NaSe (P63/mmc): calculated and measured properties

Lattice constant c: calculated: HSE06 hybrid DFT 10.8 Å; r2SCAN meta-GGA 10.76 Å; DFT (PBEsol) 10.52 Å | experiment: 10.53 Å (X-ray rotation and powder photographs)
Density: calculated: DFT (PBEsol) 3.435 g/cm³; HSE06 hybrid DFT 3.299 g/cm³; r2SCAN meta-GGA 3.35 g/cm³; r2SCAN+rVV10 3.43 g/cm³; HSEsol 3.42 g/cm³ | experiment: 3.35 g/cm³ (Li2O2 type)
Formation energy: calculated: r2SCAN+rVV10 -0.987 eV/atom; OFR2 -0.889 eV/atom; HSE06 hybrid DFT -0.928 eV/atom; PBEsol+D3 -0.836 eV/atom; r2SCAN meta-GGA -0.997 eV/atom; SevenNet-0 (machine-learned potential) -0.827 eV/atom; PET-OMAD-S (machine-learned potential) -0.804 eV/atom; HSEsol -0.926 eV/atom; DFT-LDA -0.873 eV/atom; LAK -0.996 eV/atom; DFT (PBEsol) -0.803 eV/atom; PET-OMat-S (machine-learned potential) -0.84 eV/atom | experiment: -193.9 kJ/mol for NaSe, or -1.005 eV/atom (formation enthalpy, reaction calorimetry in liquid ammonia)
Lattice constant a: calculated: r2SCAN meta-GGA 4.652 Å; DFT (PBEsol) 4.653 Å; HSE06 hybrid DFT 4.685 Å | experiment: 4.685 Å (X-ray rotation and powder photographs)